compound  space group  theory  remark  result  observed
Heusler TiCu2Al  -  r2SCAN  -  cell length a 5.980 angstrom; density 6.271 g/cc; mean nearest-neighbor separation 2.590 angstrom  a = 6.024 Å
Co5In  No. 189  r2SCAN  doubtful: the result may have an error that comes from the set-up or the analysis; without LO-TO splitting  highest optical phonon frequency at Γ 272 cm-1  -